matlockite (PbFCl) by AM05 => Hill-averaged shear modulus GH 20.91 GPa, polycrystalline Young's modulus (Hill) 55.87 GPa, second-order elastic constant C11 86.27 GPa, second-order elastic constant C12 45.35 GPa, second-order elastic constant C13 44.78 GPa
δ-hafnium(III) nitride by PET-OMAD-S (machine-learned potential) => Hill-averaged shear modulus GH 159.6 GPa, polycrystalline Young's modulus (Hill) 398.4 GPa, energy relative to the P63/mmc phase -28.30 meV per atom, ν (Hill average) 0.248, isotropic aggregate VP 5.822 km/s, polycrystalline shear wave velocity 3.369 km/s; vs measured: shear modulus = 174 GPa (rock salt), Young's modulus = 420 GPa (ceramic, 298 K, 5% porosity), Poisson's ratio = 0.25 (cubic)
VHfN2 (P-6m2) by PET-OMAD-S (machine-learned potential) => Hill-averaged shear modulus GH 142.3 GPa, polycrystalline Young's modulus (Hill) 364.2 GPa, second-order elastic constant C11 489.6 GPa, second-order elastic constant C12 171.2 GPa, second-order elastic constant C13 157.1 GPa, second-order elastic constant C33 524.4 GPa
NiAuSn6Bi2 (P2) by PET-OMat-S (machine-learned potential) => Hill-averaged shear modulus GH 12.96 GPa, polycrystalline Young's modulus (Hill) 35.69 GPa, ν (Hill average) 0.377, isotropic aggregate VP 2.722 km/s, polycrystalline shear wave velocity 1.211 km/s, θD from elastic constants 137.3 K
wurtzite AlAs (P63mc), on the lattice of GaAs by LDA => Hill-averaged shear modulus GH 39.77 GPa, polycrystalline Young's modulus (Hill) 102.4 GPa, second-order elastic constant C11 139.4 GPa, second-order elastic constant C12 57.79 GPa, second-order elastic constant C13 42.03 GPa; vs measured: unstrained AlAs (F-43m): shear modulus = 42.4 GPa, Young's modulus = 116 GPa
L10 MnPd by SevenNet-0 (machine-learned potential) (remark: not the ground state) => Hill-averaged shear modulus GH 22.26 GPa, polycrystalline Young's modulus (Hill) 63.24 GPa, second-order elastic constant C11 151.3 GPa, second-order elastic constant C12 122.6 GPa, second-order elastic constant C13 141.4 GPa, second-order elastic constant C33 147.5 GPa
GaMo4Se4S4 (Cm) by PET-OMat-S (machine-learned potential) => Hill-averaged shear modulus GH 45.79 GPa, polycrystalline Young's modulus (Hill) 116.2 GPa
ordered Sn0.125Ge0.875 (P-43m), keeping the SnSi7 lattice by LDA => Hill-averaged shear modulus GH 53.53 GPa, polycrystalline Young's modulus (Hill) 137.1 GPa, second-order elastic constant C11 155.1 GPa, second-order elastic constant C12 78.59 GPa, second-order elastic constant C44 67.07 GPa, ν (Hill average) 0.281
PtGe4 (Ccce) by PET-MAD-S 1.6 (machine-learned potential) => Hill-averaged shear modulus GH 43.53 GPa, polycrystalline Young's modulus (Hill) 112.8 GPa, ν (Hill average) 0.296, isotropic aggregate VP 4.075 km/s, polycrystalline shear wave velocity 2.194 km/s, θD from elastic constants 279.1 K
Ta2W2Mo3 (C2/m) by PET-OMat-S (machine-learned potential) => Hill-averaged shear modulus GH 95.53 GPa, polycrystalline Young's modulus (Hill) 253.9 GPa, ν (Hill average) 0.329, isotropic aggregate VP 5.061 km/s, polycrystalline shear wave velocity 2.556 km/s, θD from elastic constants 335.1 K
Sr2ZrTiO6 (P4/mcc) by rigid-ion Morse (force field) => Hill-averaged shear modulus GH 94.78 GPa, polycrystalline Young's modulus (Hill) 237.9 GPa, highest Γ-point phonon frequency of the simulation cell 955.4 cm-1, energy relative to the ordered I4/m structure 9.115 meV per atom, ν (Hill average) 0.255, isotropic aggregate VP 7.458 km/s
ordered Zr0.5Ti0.5CrFe (Amm2) by PET-OMat-S (machine-learned potential) => Hill-averaged shear modulus GH 55.24 GPa, polycrystalline Young's modulus (Hill) 147.1 GPa
ordered HgSe0.4Te0.6 (I-4m2) by Stillinger-Weber (force field) => Hill-averaged shear modulus GH 15.75 GPa, polycrystalline Young's modulus (Hill) 42.37 GPa, second-order elastic constant C11 68.41 GPa, second-order elastic constant C12 30.58 GPa, second-order elastic constant C13 37.91 GPa, second-order elastic constant C33 61.28 GPa
BiSbSeTe2 (Cm) by PET-OMat-S+D3(BJ) (machine-learned potential) => Hill-averaged shear modulus GH 17.68 GPa, polycrystalline Young's modulus (Hill) 45.82 GPa, ν (Hill average) 0.296, isotropic aggregate VP 2.943 km/s, polycrystalline shear wave velocity 1.584 km/s, θD from elastic constants 167.0 K
ordered Sc0.8Ga0.2N (R-3m) by MACE-MPA-0+D3(BJ) (machine-learned potential) => Hill-averaged shear modulus GH 146.1 GPa, polycrystalline Young's modulus (Hill) 358.2 GPa, second-order elastic constant C11 433.6 GPa, second-order elastic constant C12 123.5 GPa, second-order elastic constant C13 99.83 GPa, second-order elastic constant C33 448.5 GPa
Cu2ScGaO4 (P-3m1) by PBE => Hill-averaged shear modulus GH 48.69 GPa, polycrystalline Young's modulus (Hill) 130.7 GPa, second-order elastic constant C11 198.5 GPa, second-order elastic constant C12 73.36 GPa, second-order elastic constant C13 93.44 GPa
NiPtTe2 (P-3m1) by PET-OMat-S (machine-learned potential) => Hill-averaged shear modulus GH 25.66 GPa, polycrystalline Young's modulus (Hill) 71.09 GPa, second-order elastic constant C11 142.2 GPa, second-order elastic constant C12 89.11 GPa, second-order elastic constant C13 74.90 GPa, second-order elastic constant C33 165.0 GPa
Al3Cu (P4/mmm) by EAM (force field) => Hill-averaged shear modulus GH 61.00 GPa, polycrystalline Young's modulus (Hill) 161.2 GPa, energy relative to the C2/m phase -33.44 meV per atom, ν (Hill average) 0.321, isotropic aggregate VP 7.365 km/s, polycrystalline shear wave velocity 3.781 km/s
WHfN2 (P3m1) by PET-OMat-S (machine-learned potential) => Hill-averaged shear modulus GH 35.09 GPa, polycrystalline Young's modulus (Hill) 99.64 GPa, second-order elastic constant C11 228.6 GPa, second-order elastic constant C12 159.1 GPa, second-order elastic constant C13 199.8 GPa, second-order elastic constant C33 416.3 GPa
AlIn2SbAs2 (P3m1) by MACE-MPA-0 (machine-learned potential) => Hill-averaged shear modulus GH 18.97 GPa, polycrystalline Young's modulus (Hill) 50.15 GPa, second-order elastic constant C11 77.07 GPa, second-order elastic constant C12 33.80 GPa, second-order elastic constant C13 28.32 GPa, second-order elastic constant C33 87.37 GPa
Hg5S3Se2 (R3m) by PET-MAD-S 1.6 (machine-learned potential) => Hill-averaged shear modulus GH 12.67 GPa, polycrystalline Young's modulus (Hill) 35.07 GPa, second-order elastic constant C11 72.19 GPa, second-order elastic constant C12 40.71 GPa, second-order elastic constant C13 37.15 GPa, second-order elastic constant C33 77.47 GPa
ordered HgS0.8Se0.2 (Cm) by Stillinger-Weber (force field) => Hill-averaged shear modulus GH 22.99 GPa, polycrystalline Young's modulus (Hill) 61.66 GPa, ν (Hill average) 0.341, isotropic aggregate VP 3.492 km/s, polycrystalline shear wave velocity 1.714 km/s, θD from elastic constants 194.2 K
RuPd (P4/mmm), keeping the NiRu lattice by PET-OMat-S (machine-learned potential) => Hill-averaged shear modulus GH 208.3 GPa, polycrystalline Young's modulus (Hill) 546.2 GPa, second-order elastic constant C11 749.1 GPa, second-order elastic constant C12 307.3 GPa, second-order elastic constant C13 396.0 GPa, second-order elastic constant C33 639.0 GPa
CrTa2CN2 (P-6m2) by PET-OMat-S (machine-learned potential) => Hill-averaged shear modulus GH 168.4 GPa, polycrystalline Young's modulus (Hill) 420.2 GPa, second-order elastic constant C11 485.1 GPa, second-order elastic constant C12 141.0 GPa, second-order elastic constant C13 147.2 GPa, second-order elastic constant C33 684.1 GPa
ordered Sn0.5Ge1.5SiN4 (Pm) by MACE-MPA-0 (machine-learned potential) => Hill-averaged shear modulus GH 60.68 GPa, polycrystalline Young's modulus (Hill) 162.3 GPa, ν (Hill average) 0.338, calculated Vickers hardness (empirical relation) 9.162 GPa, isotropic aggregate VP 7.233 km/s, polycrystalline shear wave velocity 3.580 km/s
Ni4Pd4PtFe3 (Pmm2) by MACE-MPA-0 (machine-learned potential) => Hill-averaged shear modulus GH 83.53 GPa, polycrystalline Young's modulus (Hill) 218.2 GPa, ν (Hill average) 0.306, isotropic aggregate VP 5.300 km/s, polycrystalline shear wave velocity 2.801 km/s, θD from elastic constants 393.5 K
LuScAl2O6 (P21/c) by SevenNet-0+D3(BJ) (machine-learned potential) => Hill-averaged shear modulus GH 70.59 GPa, polycrystalline Young's modulus (Hill) 183.2 GPa
ScSb3STe5 (R3m) by MACE-MPA-0+D3(BJ) (machine-learned potential) => Hill-averaged shear modulus GH 19.73 GPa, polycrystalline Young's modulus (Hill) 50.06 GPa, second-order elastic constant C11 66.43 GPa, second-order elastic constant C12 18.70 GPa, second-order elastic constant C13 24.80 GPa, second-order elastic constant C33 54.91 GPa
ordered Mg0.25Cd0.5Hg0.25O (R3m) by CHGNet 0.3.0 (machine-learned potential) => Hill-averaged shear modulus GH 16.08 GPa, polycrystalline Young's modulus (Hill) 45.54 GPa, second-order elastic constant C11 113.6 GPa, second-order elastic constant C12 78.25 GPa, second-order elastic constant C13 75.37 GPa, second-order elastic constant C33 130.9 GPa
ordered Ta0.8Nb0.2P (P-6m2) by r2SCAN => Hill-averaged shear modulus GH 127.8 GPa, polycrystalline Young's modulus (Hill) 317.8 GPa, second-order elastic constant C11 297.6 GPa, second-order elastic constant C12 124.0 GPa, second-order elastic constant C13 155.3 GPa, second-order elastic constant C33 438.9 GPa
CuCo3 (Cmmm) by PET-OMat-S (machine-learned potential) => Hill-averaged shear modulus GH 80.60 GPa, polycrystalline Young's modulus (Hill) 211.0 GPa, ν (Hill average) 0.309, isotropic aggregate VP 5.695 km/s, polycrystalline shear wave velocity 2.993 km/s, θD from elastic constants 446.8 K
gallium(III) antimonide-I by PBE => Hill-averaged shear modulus GH 28.16 GPa, polycrystalline Young's modulus (Hill) 69.81 GPa, second-order elastic constant C11 71.63 GPa, second-order elastic constant C12 31.16 GPa, second-order elastic constant C44 35.14 GPa, ν (Hill average) 0.239; vs measured: shear modulus = 34.2 GPa (isotropic average of measured elastic constants), Young's modulus = 76 GPa (cubic, 298 K), C11 = 88.39 GPa (single crystal, 298 K), C12 = 40.33 GPa (298 K, ultrasonic wave velocities), C44 = 43.16 GPa (298 K, ultrasonic wave velocities), Poisson's ratio = 0.248 (isotropic average of measured elastic constants)